Computed values

Task: estimate the PW91 result for CoPd₃Ge₂Si₂ in Pm (remark: doubtful: it includes the strain energy of another functional's geometry).
Answer: ΔH_f -0.43 eV per atom

Q: What does r2SCAN meta-GGA give for zinc-blende CdS in F-43m (+0.75% uniaxial strain along [111])?
A: The calculated smallest direct gap is 1.320 eV.
In the lab, unstrained CdS (sphalerite, F-43m) shows a band gap of 2.4 eV.

Task: estimate the PBE0@PBE result for wurtzite InP ([0001] axis strained uniaxially by +2.4%).
Answer: calculated energy gap 1.82 eV
In the lab, InP (P63mc) shows a band gap of 1.42 eV (nanostructure, 300 K, photoluminescence).

Task: estimate the DFT (PBEsol) result for ThRu2Ge2 in I4/mmm (-0.8% uniaxial strain along [110]).
Answer: volume per atom 17.8 Å3/atom

Task: estimate the DFT (PBEsol) result for ScGaSb2 in P3m1.
Answer: ΔH_f -0.18 eV per atom

Task: estimate the rev-vdW-DF2 result for HgBiS₂ in P3m1 (same cell size and shape as InBiS₂).
Answer: DOS near E_F (about ±0.2 eV) 0.558 states/eV per atom and Fermi velocity averaged over the Fermi surface 2.779 10⁵ m/s

Q: What does DFT (PBEsol) give for Mg3Se2Te in P-3m1?
A: The volume per atom is 22.0 Å3/atom.

Task: estimate the r2SCAN meta-GGA result for Sn₂CSi₅ in Cmm2.
Answer: cell parameter a 7.616 Å, b-axis length 7.762 Å, c lattice constant 5.515 Å, ρ_calc 3.971 g/cm3, average distance from each atom to its closest neighbor 2.215 Å and distance from tin to the closest atom in its first coordination shell 2.298 Å

Q: What does SevenNet-0 (machine-learned potential) give for PtNi₇Ge₇Si in Cm (remark: without LO-TO splitting)?
A: The highest-frequency Γ mode without LO–TO splitting is 312 cm-1.

Q: What does DFT (PBE) give for Ba2ScTaO6 in Pmm2 (-3% uniaxial strain along [100]) (remark: doubtful)?
A: The electron band mass is 0.90 m₀.

Task: estimate the PBE+D2 result for Si₅Ge₃ in P4̄3m (external pressure of 2 GPa).
Answer: lowest zone-center optical phonon frequency (negative if imaginary) 88.97 cm-1

Task: estimate the HSE06+D3(BJ) result for GeSiO₄ in C222₁ (biaxially strained by +1% in the (010) plane, cell otherwise fixed).
Answer: calculated smallest direct gap 6.300 eV

Task: estimate the r2SCAN+rVV10 result for TiMoCoAl in Pmmm.
Answer: volume per atom 13.7 Å3/atom

Q: What does PBE+D3(BJ) give for CdSbS₃ in C2/m?
A: The average nearest-neighbor distance at the 3-coordinate S site is 2.613 Å.

Task: estimate the PW91 result for w-InN (remark: doubtful).
Answer: elastic stiffness coefficient c44 45.64 GPa, Poisson's ratio from the Hill-averaged bulk and shear moduli 0.309, H_V (empirical estimate) 7.577 GPa, polycrystalline longitudinal elastic wave velocity v_l 5.295 km s⁻¹, transverse acoustic velocity v_T in polycrystalline form 2.781 km s⁻¹ and θ_D^el 363.8 K
When it is measured, the Vickers hardness is 11.2 GPa and the Debye temperature is 674 K (300 K). When InN (P63mc) is measured, the C44 is 55 GPa (film, grazing-incidence inelastic x-ray scattering).

Task: estimate the DFT (PBEsol) result for LaAl₆ in Pm3̄m (remark: doubtful: the average over energy may be far from the value at the Fermi level itself, and can even change the other way).
Answer: DOS near E_F (about ±0.2 eV) 2.344 states/eV per atom